crystal & space group & experimental value & functional & result \\
\hline
BiBO2F2 & P3121, trigonal & - & DFT (PBE) & theoretical band gap E_g 3.8 eV \\
FrMnF3 & P63/mmc, hexagonal & - & r2SCAN meta-GGA & volume 20 A^3/atom \\
ZrBrCl & P63mc & - & r²SCAN+rVV10 & net magnetization 0.0 μB/atom \\
KCuSe & P63/mmc & - & r²SCAN+rVV10 & theoretical smallest valence-to-conduction band separation at the same k-point 0.64 eV \\
RbSrBi & Pnma, orthorhombic & - & HSE06 hybrid DFT & theoretical band gap E_g 1.3 eV \\
tricobalt tetrasulfide & P-3m1, trigonal & - & r2SCAN meta-GGA & energetic preference for ferromagnetism over the lowest-lying alternative ordering -163 meV per magnetic atom \\
CsLi3Cl4 & P-62c & - & r2SCAN meta-GGA & density 2.07 g cm⁻³; cohesive energy 3.41 eV atom⁻¹ \\
LiMoO2 & F-43m, cubic & - & r2SCAN meta-GGA & volume 9 A^3/atom \\
NaMg2Cd2P3 & R-3m, rhombohedral & - & DFT (PBEsol) & theoretical band gap E_g 0.6 eV \\
zinc molybdate & C2221, orthorhombic & ZnMoO4 (P-1): volume = 14.27 Å³/atom (diffraction) & r2SCAN meta-GGA & volume 25 A^3/atom \\
KAgPtF6 & F-43m, cubic & - & r2SCAN meta-GGA & net magnetization 0.0 μB/atom \\
Ba3Hg2Cd6Zn4 & I4/mmm, tetragonal & - & r2SCAN meta-GGA & volume 26 A^3/atom \\